Calculated properties

Formula  Space group  Case  Theory  Remark  Result  experiment
Ta₃NbN₂  P3m1, trigonal  -  AM05  -  cell volume per atom 13.2 A^3/atom  -
B3As2Sb  Imm2  +3% uniaxial strain along [010], other dimensions held  LDA  -  calculated Eg^dir 1.054 eV  -
BaPbBO₃Br  P3, trigonal  -  PBEsol  doubtful: the cell and its end members may not have kept one structure  enthalpy of mixing ΔH_mix from the P321 end members Pb₂BO₃Br and Ba₂BO₃Br -33.91 meV atom⁻¹  -
Cd2Hg2ZnSe5  R3m  -1.2% biaxial strain in the (10-10) plane  HSE06  -  calculated Eg^dir 0.589 eV; strain energy 1.988 meV atom⁻¹; ⟨σ∥⟩ (tension positive) -0.948 GPa  -
V₃Ru  Cmcm, orthorhombic  -  r2SCAN  -  crystal density 8.011 g/cm^3; mean nearest-neighbor separation 2.541 Å; lattice parameter a 5.969 Å; lattice constant b 8.390 Å; c-axis lattice parameter 4.203 Å; average nearest-neighbor distance at the 14-coordinate V site 2.744 Å  -
HfTi₄Mn  C2/m, monoclinic  -3.6% biaxial strain in the (001) plane  PBEsol  -  DOS near EF (about ±0.2 eV) 0.914 states/eV per atom; strain energy 35.57 meV atom⁻¹; ⟨σ∥⟩ (tension positive) -9.899 GPa  -
α-Tl  -  -  BLYP  -  cell volume per atom 36.2 A^3/atom  volume = 28.04 Å³/atom (5 K, diffraction)
SnSiGe₂  Pmm2, orthorhombic  -2.4% uniaxial strain along [100]  HSE06  -  calculated Eg 0.00 eV  -
NiPtF₆  R-3, rhombohedral  +1.5% biaxial strain in the (10-10) plane  PBEsol+U  -  total magnetic moment per atom 0.25 μ_B/atom  unstrained NiPtF6 (LiSbF6 type, R-3): saturation moment per atom = 0.136 μB (4.2 K, magnetization vs 1/H)
Tl3In2Cl2Br3  Cm  +1.2% biaxial strain in the (001) plane  HSE06  -  largest In–ligand distance in the first coordination shell 3.378 Å; strain perpendicular to the (001) plane -1.278 %  -
CsRbTe  P4/nmm, tetragonal  +1.5% biaxial strain in the (001) plane  PET-MAD-S 1.6 (machine-learned potential)  -  cell volume per atom 56.5 A^3/atom  -
ZnVO₃  Cmcm, orthorhombic  -  HISS  -  cell volume per atom 13.8 A^3/atom  -
GaInAl₂O₆  P-3m1, trigonal  -  mBEEF  -  cell volume per atom 10.2 A^3/atom  -
KRb2YI6  R-3  -  HSE06  -  calculated Eg 4.60 eV  -
MnFe₂Al  Fm-3m, cubic  on the lattice of MnFe2Ga  LDA  -  total magnetic moment per atom 0.50 μ_B/atom  unstrained MnFe2Al (Fm-3m): saturation moment per atom = 0.395 μB (magnetization)
Ga5N4Sb  I-4m2  -  r2SCAN  -  cell volume per atom 14.4 A^3/atom  -
Lu₂PdAg  P4/mmm, tetragonal  -  rVV10  -  DOS near EF (about ±0.2 eV) 0.678 states/eV per atom; average Fermi velocity 5.714 10⁵ m/s  -
Rh₅Pt  P4/mmm, tetragonal  -  LDA  doubtful: it includes the strain energy of another functional's geometry  E_f 0.01 eV/atom  -
CrAu₄  C2/m, monoclinic  +4.5% biaxial strain in the (001) plane  HISS  -  calculated Eg 0.00 eV  -
In₆NP₄As  P3m1, trigonal  -  LAK  -  E_f -0.31 eV/atom  -
BeHg₂Te₃  P3m1, trigonal  -  HSE06  -  calculated Eg 0.69 eV  -
Heusler VRu₂Si  -  at 7.5 GPa  HSE06  not the ground state  DOS near EF (about ±0.2 eV) 0.408 states/eV per atom; spin polarisation in the vicinity of the Fermi level 99.68 %; maximum local spin moment 1.113 μB  -
Cs₂Sn₂Cl₅I  Amm2, orthorhombic  -  HSE06  -  calculated Eg 1.94 eV  -
TaNbNi6  Cmmm  -  r2SCAN  -  E_f -0.31 eV/atom  -
Y₃Co₂Ga  P4/mmm, tetragonal  -2.25% biaxial strain in the (001) plane, other dimensions held  r2SCAN  doubtful  total magnetic moment per atom 0.22 μ_B/atom  -
MoSTe  F-43m, cubic  -  HSE12  -  DOS near EF (about ±0.4 eV) 0.440 states/eV per atom  -
CdZn₄S₅  R3m, rhombohedral  -  PBEsol  -  E_f -0.77 eV/atom  -
Li₂Hg₂TeSe  C2/m, monoclinic  -  PBEsol  -  Debye temperature (elastic) 132.6 K  -
ScCoC₂  Amm2, orthorhombic  -  optB88-vdW  -  DOS near EF (about ±0.2 eV) 0.404 states/eV per atom; average Fermi velocity 2.618 10⁵ m/s  -
Mg₂La₂Ag₃AuGa₂  C2, monoclinic  -  HSE06  -  E_f -0.41 eV/atom  -
Y₆Co₄NiPd  I4/mmm, tetragonal  -  PET-OMat-S (machine-learned potential)  -  minimum optical phonon frequency ω_min at the Γ point (imaginary modes negative) 64.77 cm^-1  -
1T-TaSe₂  -  -  r2SCAN+rVV10  -  DOS near EF (about ±0.2 eV) 0.517 states/eV per atom; average Fermi velocity 5.238 10⁵ m/s  -